Calculated properties

1. rhombohedral NbBSi2 in R3m, biaxial ε_∥ = -1.5%, (0001) plane: PBEsol calculated band gap 0.00 eV
2. tetragonal SrIn2Si2 (strontium indium silicide) in I4/mmm: PBE elastic constant C33 64.91 GPa, elastic constant C44 20.80 GPa, Poisson's ratio (Hill average) 0.382, longitudinal speed of sound in a polycrystal 3.587 km/s, transverse speed of sound in a polycrystal 1.566 km/s, elastic Debye temperature 179.6 K
3. orthorhombic Ba2SrTi3O9 (barium strontium titanium oxide) in Cmmm, biaxial ε_∥ = -0.5%, (001) plane: PBEsol longest distance from Sr to its first shell of neighbours 2.777 Å, strain normal to the (001) plane 0.340 %
4. Heusler InAu2La: SevenNet-l3i5 (machine-learned potential) volume 23.8 Å³/atom
5. orthorhombic intermetallic Ru3Pt in Imm2, biaxial ε_∥ = +1.5%, (001) plane: r2SCAN density of states within about 0.2 eV of the Fermi level 1.101 states/eV per atom, mean Fermi velocity 3.897 10⁵ m/s, energy relative to the unstrained cell 11.73 meV/atom, mean in-plane stress, positive in tension 8.715 GPa
6. lonsdaleite silicon: PBE elastic constant C33 205.0 GPa, elastic constant C44 48.74 GPa, Poisson's ratio (Hill average) 0.219, Vickers hardness (empirical estimate) 9.277 GPa, longitudinal speed of sound in a polycrystal 8.651 km/s, transverse speed of sound in a polycrystal 5.190 km/s [experimental value: Si (Fd-3m): longitudinal speed of sound 8600 m/s, transverse speed of sound 5.35 km/s (298 K, isotropic average from elastic moduli); Si (diamond, Fd-3m): Knoop hardness 1150 kgf/mm² (300 K); Si (phase not stated): Poisson's ratio 0.22 (single crystal, listed for {111} silicon)]
7. MnFeTa2O8 in Cm: PBE+U volume 11.5 Å³/atom
8. monoclinic Sn3S4Se2 in Cm, biaxial ε_∥ = -2.25%, (001) plane: r2SCAN+D3(BJ) calculated smallest direct gap 1.291 eV
9. cubic SrTiO3 in Pm-3m, +0.8% uniaxial strain along [110]: LDA volume 11.5 Å³/atom [experimental value: unstrained SrTiO3 (Pm-3m): volume 11.91 Å³/atom (diffraction)]
10. Cu2CoSnS4 in Fmm2: PBE0 magnetic moment 0.00 μB/atom
11. monoclinic NiMnP2S6 in C2: r2SCAN+rVV10 magnetic moment 0.30 μB/atom
12. hexagonal KAs4O6I in P6/mmm, biaxially strained by +1.5% in the (0001) plane, cell otherwise fixed: PBE electron effective mass 0.37 m_e
13. tetragonal lanthanum dicarbide, under uniaxial strain of -0.8% in the [001] direction: r2SCAN (remark: without LO-TO splitting) highest zone-center phonon 1698 cm-1
14. monoclinic ordered Cd0.5Zn0.5Te in Cm, biaxially strained by +3% in the (001) plane, cell otherwise fixed: bond-order (force field) energy relative to the unstrained cell 16.34 meV/atom, mean in-plane stress, positive in tension 2.700 GPa
15. cubic intermetallic EuTl16Al12 in I-43m: PBE+U volume 25.8 Å³/atom
16. monoclinic NiPt5Ge2Si2 in Cm, biaxial ε_∥ = -1%, (001) plane: LDA longest distance from Ni to its first shell of neighbours 2.710 Å, strain normal to the (001) plane 1.001 %
17. KBaF3 in Pm-3m: GW (G0W0@PBE) calculated smallest direct gap 7.557 eV
18. trigonal ordered HfS1.75Se0.25 in P3m1, biaxial ε_∥ = -2.25%, (0001) plane: HSE06@PBE calculated band gap 1.31 eV
19. tetragonal intermetallic Li2SrGa2 in I4/mmm, biaxial ε_∥ = +3%, (001) plane: PBE (remark: without LO-TO splitting) highest zone-center phonon 322 cm-1
20. tetragonal ordered W0.75Mo0.25O3 in P4/mmm, under uniaxial strain of -1% in the [001] direction: PBEsol (remark: doubtful: the gap is so narrow that the bands may be inverted) hole mass (harmonic mean over directions) 1.775 m_e
21. orthorhombic germanium oxide in Ima2: PBEsol density 3.017 g/cm³, mean distance to the nearest neighbour 1.745 Å, lattice constant a 10.92 Å, lattice constant b 8.301 Å, lattice constant c 5.080 Å, mean distance from the Ge site to its 4 nearest neighbours 1.752 Å [experimental value: GeO2 (phase not stated): density 4.25 g/cm³]
22. GaBPSb in P3m1: GLLB-SC (remark: doubtful) electron effective mass 0.37 m_e
23. hexagonal HfMnGe (hafnium manganese germanide) in P-62m: PBEsol density of states within about 0.2 eV of the Fermi level 0.866 states/eV per atom, spin polarisation near the Fermi level -16.50 %, largest spin moment on one atom 2.224 μB
24. HfNbO4 in P-4m2: PBE volume 11.0 Å³/atom
25. Bi2SeTe2, 2D form: BLYP ionization potential 5.13 eV
26. tetragonal SrPd2As2 (strontium palladium arsenide) in I4/mmm: r2SCAN volume 19.9 Å³/atom
27. NaAgCl2 in P-3m1, -2.25% biaxial strain in the (0001) plane: PBEsol energy relative to the unstrained cell 2.965 meV/atom, mean in-plane stress, positive in tension -0.926 GPa
28. hexagonal intermetallic RhCo in P-6m2: SevenNet-l3i5 (machine-learned potential) bulk modulus 184 GPa
29. wurtzite CdTe in P63mc: LDA (remark: without LO-TO splitting) highest zone-center phonon 153 cm-1 [experimental value: CdTe (F-43m): highest zone-centre phonon 141 cm⁻¹ (Raman scattering)]
30. trigonal ordered MoSe1.5Te0.5 in P3m1, under uniaxial strain of -2.4% in the [11-20] direction: HSE06 calculated band gap 1.02 eV [experimental value: MoSe1.5Te0.5 (alloy, P63/mmc): optical gap 1.42 eV (1 layer, photoluminescence peak)]
31. monoclinic Al8C3Si3 in Cm, biaxial ε_∥ = +1%, (001) plane: PBEsol longest distance from Si to its first shell of neighbours 2.923 Å, strain normal to the (001) plane -0.745 %
32. orthorhombic ordered Sn0.5Si1.5GeC in Pmm2, under uniaxial strain of -0.75% in the [010] direction: PBE volume 17.1 Å³/atom